* ScPtₓNi₁₋ₓSn (x = 0.476) (space group No. 189), statistically disordered mixed crystal: r2SCAN enthalpy of formation -0.85 eV atom⁻¹
* CdₓPb₁₋ₓSe (x = 0.944) (space group No. 186), statistically disordered mixed crystal: r2SCAN+rVV10 enthalpy of formation -0.70 eV atom⁻¹
* ScₓSr₁₋ₓGe (x = 0.733) (space group No. 63), statistically disordered mixed crystal: r2SCAN enthalpy of formation -0.72 eV atom⁻¹
* DyCsS₄ (space group No. 125): r2SCAN+rVV10 enthalpy of formation -1.48 eV atom⁻¹
* Ca2NiWO6 (space group P21/c): r2SCAN+U enthalpy of formation -2.63 eV atom⁻¹
* In0.233Ca0.767Te (space group Fm-3m), random alloy: r2SCAN+rVV10 enthalpy of formation -1.52 eV atom⁻¹
* SrRhIr (space group No. 227), statistically disordered mixed crystal: r2SCAN enthalpy of formation -0.31 eV atom⁻¹
* RbTlSnS2 (space group C2/m): r2SCAN+rVV10 enthalpy of formation -0.73 eV atom⁻¹
* Sc₂SiSe (space group No. 63): r2SCAN enthalpy of formation -1.37 eV atom⁻¹
* UH₂Br (space group No. 166): r2SCAN+rVV10 enthalpy of formation -0.91 eV atom⁻¹
* AlGaP₂ (space group No. 115): r2SCAN enthalpy of formation -0.63 eV atom⁻¹
* Bi₂Ca₄O₉ (space group No. 165): r2SCAN enthalpy of formation -2.25 eV atom⁻¹
* bismuth indate (space group No. 62): r2SCAN enthalpy of formation -1.53 eV atom⁻¹
* mohite (dicopper tin trisulfide): r2SCAN enthalpy of formation -0.42 eV atom⁻¹ [measured: formation enthalpy -263.8 kJ/mol, or -0.4557 eV/atom (powder, measured enthalpy of 2CuS + SnS reaction)]
* Sc0.5Ti0.5N (space group Fm-3m), random alloy: r2SCAN (remark: Its Ti was calculated without spin, though such an ion may have a moment. In our three tests the state with spin was the lower, so these values may be a wrong state's) enthalpy of formation -2.05 eV atom⁻¹
* IrSrSi (space group No. 129): r2SCAN+rVV10 enthalpy of formation -0.80 eV atom⁻¹